Simulation summary

orthorhombic Al₁₂RhRu (space group Amm2, No. 38); HISS; N(E) within ~0.4 eV of EF: 0.240 states/eV per atom
rhombohedral Pd₃C (space group R-3c, No. 167); DFT (r2SCAN); E_f: 0.14 eV atom⁻¹
tetragonal Cu₂Ni₅Ti (space group I4/mmm, No. 139), (100) surface plane, 9.0 Å film; MACE-MPA-0 (machine-learned potential); surface energy σ: 2.13 J m⁻²
rhombohedral Cu₂Ni₃ (space group R-3m, No. 166), (10-11) surface plane, 4.3 Å film; PET-OMat-S (machine-learned potential); surface energy σ: 2.07 J m⁻²
tetragonal SnGa₃Zn₄La₂ (space group P-4m2, No. 115); DFT (r2SCAN); lattice parameter a: 4.379 Å; unit-cell parameter c: 10.63 Å
trigonal SnCsSbBr₆ (space group P312, No. 149); hybrid DFT (HSE06); calculated band gap: 3.20 eV
orthorhombic Sn₂FeZrHf₅ (space group Amm2, No. 38); PET-OMat-S (machine-learned potential); isotropic shear modulus μ (Hill approximation): 57.91 GPa; polycrystalline Young's modulus (Hill): 148.2 GPa; frequency of the highest optical mode at Γ in the computed cell: 216.0 cm^-1; formation energy referenced to the P-62m phases of Zr₆FeSn₂ and Hf₆FeSn₂: 8.240 meV atom⁻¹; isotropic Poisson ratio (VRH): 0.279; polycrystalline P-wave velocity: 4.091 km/s
tetragonal Nb₂Ge (space group I4/mcm, No. 140), neutral germanium monovacancy, 24-atom cell; MS-B86bl; N(E) within ~0.4 eV of EF: 0.764 states/eV per atom
MnHfF6 (space group R-3); CHGNet 0.3.0 (machine-learned potential); bulk elastic modulus: 20 GPa
alpha-CuSr₂B₂O₆; DSH; calculated electronic gap between occupied and empty levels: 7.096 eV; largest on-site spin moment: 0.867 Bohr magnetons
rhombohedral WSi₄C₅ (space group R3m, No. 160), carbon-site phosphorus (site 1 of 5), 20% P; DFT (r2SCAN); lattice parameter a: 3.084 Å; unit-cell parameter c: 42.30 Å; average distance from the dopant site to its 4 nearest neighbors: 2.349 Å; volume change per atom: 7.028 %
WNbVCrC3 (space group Pm); DFT (PBEsol); E_f: -0.28 eV atom⁻¹
cubic cesium tetrahydroborate (space group F-43m, No. 216), (001) surface plane, 7.2 Å film; HLE17; ionization energy: 8.08 eV
monoclinic ordered Ta₀.₅Nb₀.₅As (space group Pc, No. 7); HISS; frequency of the highest optical mode at Γ in the computed cell: 303.5 cm^-1
triclinic In₃Hg₂Ag₃Te₆Se₂ (space group P1, No. 1); HISS; effective mass of electrons: 0.08 m₀
orthorhombic Pb₂U (space group Cmmm, No. 65), (100) surface plane, 6.7 Å film; DFT (r2SCAN); vacuum work function: 3.82 eV
YS2 (space group P21/c); PET-MAD-S 1.6 (machine-learned potential) (remark: without LO-TO splitting); highest optical phonon frequency at Γ: 408 cm^-1
orthorhombic SnSr₂ (space group Pnma, No. 62), (001) surface plane, 10.0 Å film; r2SCAN+D3(BJ); surface energy σ: 0.67 J m⁻²
tetragonal ordered Mg₀.₅Cd₀.₅S (space group P-4m2, No. 115), neutral cadmium antisite on the sulfur site, 32-atom cell, from the pure elements; PBEsol+D3(BJ) (remark: doubtful: it includes the strain energy of another functional's geometry); defect formation energy: 5.25 eV
Sr3Al2O6 (space group I4/mmm), (101) surface, 11.0 Å film; DFT (r2SCAN); surface energy σ: 1.04 J m⁻²
cubic NaKRbSb (space group F-43m, No. 216); WC; bulk elastic modulus: 16 GPa
cubic strontium titanium oxide, titanium-site gadolinium, 25% Gd; hybrid DFT (HSE06); calculated largest eigenvalue gap in the neighborhood of the Fermi level: 3.611 eV; calculated electronic gap between occupied and empty levels: 0.000 eV; net spin magnetic moment per cell: 6 Bohr magnetons; largest on-site spin moment: 6.755 Bohr magnetons [experiment: undoped SrTiO3 (perovskite, Pm-3m): band gap 3.3 eV]
rhombohedral Cu₄Co₃ (space group R3m, No. 160), (11-20) surface plane, 5.0 Å film; DFT (PBEsol); N(E) within ~0.2 eV of EF: 0.788 states/eV per atom; spin polarization near the Fermi level: -51.02 %; largest on-site spin moment: 1.839 Bohr magnetons
tetragonal RhCs₂F₄Cl₂ (space group I4/mmm, No. 139); DFT (r2SCAN); hole conductivity effective mass (directional harmonic mean): 2.880 m₀; largest on-site spin moment: 0.666 Bohr magnetons
Y4Sc3 (space group I4/mmm); DFT (PBEsol); frequency of the lowest Γ-point optical mode (negative values denote imaginary frequencies): 53.09 cm^-1
monoclinic HgPb₂S₃ (space group C2/m, No. 12), (100) surface plane, 12.0 Å film; r2SCAN+SOC; ionization energy: 4.78 eV
rhombohedral CdNa₄As₂ (space group R-3m, No. 166), (11-20) surface plane, 5.1 Å film; hybrid DFT (HSE06); electron affinity χ: 2.28 eV
tetragonal Zn₄Pt₂Ba (space group P4₂/mnm, No. 136), (100) surface plane, 11.8 Å film; r2SCAN-L (remark: doubtful: it includes the strain energy of another functional's geometry); surface energy σ: 1.02 J m⁻²
tetragonal Sn₂Ag₂Ba (space group I4/mmm, No. 139); DFT (r2SCAN); N(E) within ~0.2 eV of EF: 0.351 states/eV per atom
Li3SrNb4O12 (space group Im-3), neutral O vacancy, 40-atom cell; HISS; N(E) within ~0.4 eV of EF: 0.146 states/eV per atom
cubic CoKRb₂H₆ (space group Fm-3m, No. 225); PET-OMat-S+D3(BJ) (machine-learned potential); E_f: -0.28 eV atom⁻¹
tetragonal NiIr₄Mo₅ (space group P4/mmm, No. 123), (101) surface plane, 10.8 Å film; SevenNet-0 (machine-learned potential); surface energy σ: 2.87 J m⁻²